Simulation summary

| Crystal | Space group | System | Method | Theoretical VBM–CBM gap [eV] | expt. |
|---|---|---|---|---|---|
| ZrNiP$_2$ | P4/nmm, tetragonal | - | DFT-PBEsol | 0.0 | - |
| VHf$_2$ | P-3m1, trigonal | -2% biaxial strain in the (0001) plane | DFT-PBE | 0.0 | - |
| MoRhNi2 | P3m1 | - | DFT-PBE | 0.0 | - |
| LuNaO$_2$ | R-3m, rhombohedral | - | DFT-PBE | 3.6 | - |
| KEuHfWO6 | F-43m | - | PW91+U | 0.0 | - |
| W$_2$VCN$_2$ | Cm, monoclinic | - | DFT-PBE | 0.0 | - |
| 2H-NbLiS$_2$ | - | -1.2% uniaxial strain along [11-20] | GW (G0W0 from PBE) | 1.1 | - |
| YGa2N3 | Immm | - | hybrid DFT (HSE06) | 2.1 | - |
| Co$_2$RhNi | P3m1, trigonal | - | vdW-DF-cx | 0.0 | - |
| Mn$_2$BiSbO$_6$ | R3, rhombohedral | spins ferromagnetic | DFT-PBEsol | 0.0 | - |
| ordered Ta$_{0.5}$Nb$_{0.5}$N | Amm2, orthorhombic | -1% uniaxial strain along [100] | DFT-PBE | 0.0 | - |
| SnMgLi$_2$Ge$_2$ | R3m, rhombohedral | - | DFT (r2SCAN) | 0.0 | - |
| sylvite (potassium chloride) | - | at 1 GPa | GLLB-SC | 10.0 | KCl (Fm-3m) at ambient pressure: band gap 8.7 eV |
| KBiZr2O6 | P4/mmm | - | HSE06@PBE | 3.5 | - |
| Ru$_2$WTi | P4/mmm, tetragonal | +3% biaxial strain in the (001) plane, other dimensions held | DFT-PBE | 0.0 | - |
| KNaGeAs2 | Ima2 | -1.5% biaxial strain in the (001) plane | DFT-PBEsol | 0.6 | - |
| cesium telluride | P6$_3$/mmc, hexagonal | - | HSE06@PBE | 2.6 | Cs2Te (Pnma): band gap 3.3 eV |
| Zn2SeTe | P3m1 | -1.2% uniaxial strain along [0001] | DFT-PBE | 0.5 | unstrained ZnSe0.5Te0.5 (alloy, F-43m): band gap 2.3 eV |
| ordered Ge$_{0.75}$Si$_{0.25}$O$_2$ | C2/m, monoclinic | - | PW91 | 2.3 | - |
| ordered BaZr$_{0.5}$Ti$_{0.5}$O$_3$ | Fm-3m, cubic | -2% biaxial strain in the (001) plane | HSE03 | 3.7 | unstrained BaZr0.5Ti0.5O3 (alloy, Pm-3m): band gap 3.3 eV (diffuse reflectance) |
| Hg$_3$Cu$_6$As$_4$S$_{12}$ | R3, rhombohedral | - | hybrid DFT (HSE06) | 1.2 | - |
| Ta2O5 | Cmmm | - | GW (G0W0 from PBE) | 3.4 | Ta2O5 (phase not stated): band gap 4.0 eV (approximate) |
| berndtite (tin disulfide) | P-3m1, trigonal | -1.6% biaxial strain in the (0001) plane | GW (G0W0 from PBE) | 2.2 | unstrained SnS2 (P-3m1): band gap 2.2 eV (298 K, direct) |
| Na<sub>2</sub>CoGeO<sub>4</sub> | Pmn2<sub>1</sub>, No. 31 | ferromagnetic | mBJ | 3.7 | - |